When MnNiF4 (#65) is calculated with PBE0, the computed band gap is 4.92 eV.

Experimentally, Si3N4 (P63/m) has a formation enthalpy of -828 kJ/mol (powder, 298.15 K, fluorine combustion calorimetry). We ran SevenNet-l3i5+D3(BJ) (machine-learned potential) on β-trisilicon tetranitride and found that its formation energy per atom is -1.25 eV/atom.

When Pt2Si (P-62m) (+3% uniaxial strain along [1-100], other dimensions held) is calculated with PBEsol, the computed band gap is 0.00 eV.

When LaYAl2O6 (#121) is calculated with PBE, the reciprocal of the direction-averaged inverse hole effective mass is 1.065 m_0.

When copper indium oxide (#156) (at 4 GPa) is calculated with PBE, the unit cell dimension a is 3.443 Å, the c-axis length is 5.336 Å, the mass per unit volume is 6.377 g/cc, the average nearest-neighbour interatomic distance is 2.064 Å and the In-site bond length averaged over the 4 nearest neighbours is 2.122 Å.

When NaReO4 (I41/a) is calculated with PBE, the electron effective mass m* is 3.06 m_0.

We ran r2SCAN on NaCoCrF6 (#102) and found that its magnetization M is 0.67 μB per atom.

As measured, Bi2S3 (Pnma) has a band gap of 1.3 eV (orthorhombic). We ran r2SCAN+D3(BJ) on bismuthinite (bismuth sulphide) and found that its computed band gap is 1.65 eV.

In the lab, unstrained SbFeO2F2 (C2/c) shows a volume of 13.15 Å³/atom (293 K, diffraction). We ran PBEsol on SbFeO2F2 (#15) (-1% biaxial strain in the (100) plane) and found that its volume is 12.9 Å^3/atom.

We ran PBE+U on Eu2In2O2S3 (#12) and found that its volume is 21.3 Å^3/atom.

Measurements on unstrained WSe2 (P63/mmc) find a highest zone-centre phonon of 310 cm⁻¹ (resonant Raman scattering). We ran PBE+D3(BJ) on 2H-tungsten(IV) selenide (-3% biaxial strain in the (0001) plane) (remark: without LO-TO splitting) and found that its top zone-centre optical mode is 312 1/cm.

When RhCo (#166) (at 1.5 GPa) is calculated with PBEsol, the volume is 12.2 Å^3/atom.

When Li2SrTaNbO7 (#107) is calculated with HSE06@PBE, the computed band gap is 3.57 eV.

When AgYSe2 (#156) is calculated with r2SCAN, the reciprocal of the direction-averaged inverse hole effective mass is 0.523 m_0.

We ran LDA on Al3Ta3N8 (#174) (at 15 GPa) and found that its volume is 12.5 Å^3/atom.

When H2PbNi2As2O10 (#12) is calculated with LDA (remark: not the ground state), the maximum local spin moment is 0.713 μ_B.